Computed values

aluminum phosphide AlP, two-dimensional structure
functional: GFN1-xTB (tight binding)
remark: without LO-TO splitting
highest optical phonon frequency at Γ: 453 1/cm

sodium lithium niobium oxide NaLiNb2O6 (R3), -1.6% uniaxial strain parallel to [0001]
functional: HSE06@PBE
theoretical minimum vertical band gap: 5.240 eV

Pb2ZrSnO6 (R3m), at 5 GPa
functional: PET-OMAD-S (machine-learned potential)
volume per atom: 14 Å3/atom

strontium lead titanium oxide SrPbTi2O6 (Pmm2), +4.5% shear, axes [001] and [100]
functional: GGA-PBEsol
average electron effective mass: 0.71 m_e

cubic HfO2 (Fm-3m)
functional: GGA-PBEsol
remark: doubtful: it includes the strain energy of another functional's geometry
formation enthalpy: -3.6 eV atom⁻¹
observed: HfO2 (phase not stated): formation enthalpy -1113 kJ/mol (298 K)

Ba3Mg2CdB3O9F3 (R3)
functional: SevenNet-0 (machine-learned potential)
arithmetic mean of the Voigt and Reuss shear moduli: 24.94 GPa
polycrystalline Young's modulus (Hill): 67.37 GPa
c11: 111.1 GPa
c12: 66.94 GPa
c13: 49.92 GPa
c33: 120.4 GPa

Ge3Si (P3m1)
functional: LDA
lowest optical phonon frequency at Γ (imaginary shown as negative): 53.50 1/cm

AuTe2I (Pmma), -3% isotropic strain within the (001) plane
functional: GGA-PBE
remark: doubtful
electronic density of states near the Fermi level (within about 0.2 eV): 0.173 states/eV per atom

cobalt ruthenium silicide CoRuSi4 (I41/amd)
functional: MACE-MPA-0 (machine-learned potential)
formation enthalpy: -0.4 eV atom⁻¹

PbSi5Ge6 (P3m1), -2% uniaxial strain parallel to [0001]
functional: GGA-PBE
theoretical band gap Eg: 0.0 eV

hafnium vanadium niobium sulfide HfVNbS6 (P3m1), at the lattice parameters of HfZrNbS6
functional: PBE+D3(BJ)
total magnetic moment per atom: 0.1 μB/atom

copper zinc hafnium selenide Cu2ZnHfSe4 (I-4), +2% uniaxial strain parallel to [001]
functional: WC
theoretical band gap Eg: 0.9 eV

Nb2Se3 (P21/m), -0.5% biaxial strain in the (001) plane
functional: GFN1-xTB (tight binding)
electronic density of states near the Fermi level (within about 0.2 eV): 0.924 states/eV per atom
strain-induced change in total energy: 0.043 meV atom⁻¹
average in-plane normal stress (+ tensile, − compressive): -0.408 GPa

intermetallic AgCuAl3 (Cm), +2.4% uniaxial strain parallel to [100]
functional: EAM (force field)
remark: doubtful: it relaxed to a cell whose proportions differ from the given one's by over 8%
strain-induced change in total energy: 3.001 meV atom⁻¹
uniaxial tensile stress (negative in compression): 2.362 GPa

Ga2SiTe (P3m1)
functional: PET-OMat-S+D3(BJ) (machine-learned potential)
remark: without LO-TO splitting
highest optical phonon frequency at Γ: 370 1/cm

FeCo2NiB2 (Fmm2), -3% biaxial strain in the (100) plane
functional: GGA-PBEsol
volume per atom: 8 Å3/atom

sodium sulfide NaS2 (P-3m1)
functional: vdW-DF-C09
theoretical band gap Eg: 0.0 eV

strontium hafnium zirconium oxide Sr2HfZrO6 (Pmm2), 3 GPa
functional: r²SCAN
remark: doubtful: this method may have relaxed the cell to another structure than the given one
hole conductivity effective mass (directional harmonic mean): 1.250 m_e

Hf2GeSiO8 (I-4m2)
functional: MACE-MPA-0+D3(BJ) (machine-learned potential)
volume per atom: 11 Å3/atom

ZrTiO4 (I-4m2), +1.6% biaxial strain in the (001) plane
functional: GGA-PBE
strain-induced change in total energy: 4.930 meV atom⁻¹
average in-plane normal stress (+ tensile, − compressive): 3.931 GPa

Ti4HfCN4 (R3m), +1% uniaxial strain parallel to [11-20]
functional: GGA-PBE
c: 37.26 Å
ρ_calc: 7.109 g/cm^3
mean distance to the closest neighbouring atom: 2.148 Å
minimum distance from Hf to its nearest neighbors: 2.230 Å
longest Hf–X distance (X = first-shell neighbor): 2.259 Å
mean strain normal to the load axis: -0.229 %

Nb3CS2 (P-3m1), at 3 GPa
functional: LAK
electronic density of states near the Fermi level (within about 0.4 eV): 0.623 states/eV per atom

intermetallic Ti5Ga4 (P63/mcm), -0.8% isotropic strain within the (0001) plane
functional: r²SCAN
length of lattice vector a: 7.760 Å
c: 5.421 Å
ρ_calc: 6.088 g/cm^3
mean distance to the closest neighbouring atom: 2.629 Å
minimum distance from Ga to its nearest neighbors: 2.600 Å
longest Ga–X distance (X = first-shell neighbor): 2.802 Å
observed: unstrained Ti5Ga4 (Ti5Ga4 type, P63/mcm): a = 7.861, c = 5.452 Å

lutetium silver zinc phosphide LuAgZnP2 (P3m1), +2% uniaxial strain parallel to [0001]
functional: HSE06@PBE
theoretical minimum vertical band gap: 1.471 eV

moissanite-6H (SiC)
functional: GGA-PBEsol
theoretical band gap Eg: 1.9 eV
observed: band gap 2.86 eV (6H, 300 K)

HfSiC2 (P3m1), +1% uniaxial strain along [0001]
functional: r²SCAN
hole conductivity effective mass (directional harmonic mean): 0.836 m_e
strain-induced change in total energy: 0.702 meV atom⁻¹
uniaxial tensile stress (negative in compression): 1.856 GPa

magnesium zinc fluoride MgZnF4 (I41/amd)
functional: HSE06@PBE
theoretical minimum vertical band gap: 6.607 eV

orthorhombic MnNiGe, +3.6% uniaxial strain parallel to [010]
functional: GGA-PBE
length of lattice vector a: 5.886 Å
unit-cell edge length b: 3.796 Å
c: 7.060 Å
ρ_calc: 7.843 g/cm^3
mean distance to the closest neighbouring atom: 2.397 Å
minimum distance from Mn to its nearest neighbors: 2.523 Å
observed: MnNiGe (Pnma): a = 6.041, b = 3.717, c = 7.078 Å (100 K, synchrotron powder XRD, on the paper's own axes)

In2PAs (P-4m2), -1.2% biaxial strain in the (001) plane
functional: PBE+D3
remark: without LO-TO splitting
highest optical phonon frequency at Γ: 296 1/cm

TiWN (Cmmm)
functional: GGA-PBEsol
theoretical band gap Eg: 0.0 eV

InGa5N6 (Cm), +2% uniaxial strain along [001]
functional: HSE06@PBE
theoretical minimum vertical band gap: 2.222 eV

InGaPSb (Pm), -1.5% isotropic strain within the (001) plane
functional: LDA
electronic density of states near the Fermi level (within about 0.2 eV): 0.070 states/eV per atom